Within r2SCAN meta-GGA, Hg₂SnTe₂Se₂ (#3) (at a pressure of 6 GPa) is found to have an average volume per atom of 28.4 Å3/atom. Hf2S2SeTe (P3m1) was studied in r²SCAN+rVV10, where its average volume per atom equals 25.0 Å3/atom. GeSi6C (P3m1) (+1.5% biaxial strain in the (0001) plane) was studied in SG4, where its average volume per atom equals 18.0 Å3/atom. Ca₂Co₃Au (#166) ((101̄0) biaxial strain, ε = +2%) was studied in HISS, where its average volume per atom equals 20.2 Å3/atom. Within mBEEF, LiC2O2 (C2/m) (+1% biaxial strain in the (010) plane) is found to have an average volume per atom of 11.1 Å3/atom. ordered Mg₀.₂Zn₀.₈S (#160) was studied in GGA-PBEsol, where its average volume per atom equals 19.8 Å3/atom. SC16 GaAs (Pa-3) (+2.25% biaxial strain in the (111) plane) was studied in bond-order (force field), where its average volume per atom equals 21.0 Å3/atom. In the lab, unstrained GaAs (F-43m) shows a volume of 22.59 Å³/atom (diffraction). CaAg4P2 (Cmmm) was studied in SOGGA, where its average volume per atom equals 17.4 Å3/atom. Within MACE-MPA-0+D3(BJ) (machine-learned potential), SeS₂ (#5) (uniaxial strain ∥ [010]: +1.5%) (remark: doubtful: it relaxed to a cell whose proportions differ from the given one's by over 8%) is found to have an average volume per atom of 27.5 Å3/atom. Within r²SCAN+D3(BJ), C₆N₄ (#14) (at a pressure of 1.5 GPa) is found to have an average volume per atom of 13.6 Å3/atom. Within OFR2, B3As2Sb (I-4m2) (-1% biaxial strain in the (001) plane) is found to have an average volume per atom of 14.9 Å3/atom. Within GGA-PBEsol, HfPtGa (#187) is found to have an average volume per atom of 16.5 Å3/atom. Within DFT-LDA, LaCuAu₂ (#139) is found to have an average volume per atom of 20.2 Å3/atom. Within GGA-PBEsol, CaSbO₂Cl (#11) ((001) biaxial strain, ε = -1%) is found to have an average volume per atom of 18.4 Å3/atom. Within WC, SrMg2Y (Fm-3m) is found to have an average volume per atom of 30.3 Å3/atom. Within SevenNet-l3i5 (machine-learned potential), ilmenite-type MgSnO₃ is found to have an average volume per atom of 11.7 Å3/atom. Within r2SCAN meta-GGA, GaAlPSb (#115) is found to have an average volume per atom of 24.5 Å3/atom. WC-type TaC was studied in OFR2, where its average volume per atom equals 11.5 Å3/atom. In the lab, TaC (Fm-3m) shows a volume of 11.04 Å³/atom (diffraction). Within MACE-MPA-0 (machine-learned potential), ordered SnSe₀.₂₅Te₀.₇₅ (#47) is found to have an average volume per atom of 31.5 Å3/atom. Within HISS, CrAl₂Ga₂ (#69) is found to have an average volume per atom of 17.4 Å3/atom. Within WC, antifluorite Na2S (Fm-3m) is found to have an average volume per atom of 23.1 Å3/atom. As measured, it has a volume of 23.39 Å³/atom (diffraction). Within r2SCAN meta-GGA, Sc2InAlN4 (R-3m) (-1% uniaxial strain along [0001]) is found to have an average volume per atom of 10.9 Å3/atom. Within r²SCAN-L, NiSnF₆ (#148) (uniaxial strain ∥ [0001]: -3%) is found to have an average volume per atom of 12.8 Å3/atom. Experiment gives unstrained NiSnF6 (R-3) a volume of 13.18 Å³/atom (diffraction). ordered AlP₀.₅Sb₀.₅ (#160) was studied in SevenNet-l3i5 (machine-learned potential), where its average volume per atom equals 25.2 Å3/atom.